First-principles data

| crystal | space group | system | functional | volume [Å³/atom] | measured |
|---|---|---|---|---|---|
| rhombohedral KSbSeTe | R3m | - | LAK | 33.9 | - |
| hexagonal SrGa2As2 | P63/mmc | - | optB88-vdW | 25.4 | - |
| CaZn3In | I4mm | -2% biaxial strain in the (100) plane | GGA-PBEsol | 19.8 | - |
| spinel nickel germanate | - | -3% [110] uniaxial strain | r²SCAN | 9.8 | - |
| triclinic C8H8Fe2N8O4S2 | P-1 | P = 0.5 GPa | r2SCAN+D3(BJ) | 11.6 | C8H8Fe2N8O4S2 (P-1) at ambient pressure: volume 12.20 Å³/atom (183 K, diffraction) |
| cubic K2ZrTaS6 | Fm-3m | - | HSE | 23.9 | - |
| V4CrMn | P4/mmm | +1.2% biaxial strain in the (100) plane | LDA | 12.0 | - |
| LiLaTi2O6 | R3 | - | GGA-PBEsol | 11.2 | - |
| monoclinic Pb6SSeTe4 | Cm | -2% (100) biaxial strain | GGA-PBEsol | 30.1 | - |
| TaPdNi2 | P4/mmm | - | GGA-PBEsol | 13.0 | - |
| triclinic C6H6In2F2O4 | P-1 | - | r2SCAN+D4 | 10.7 | - |
| tetragonal TiAl8 | I4/mmm | - | optPBE-vdW | 16.6 | - |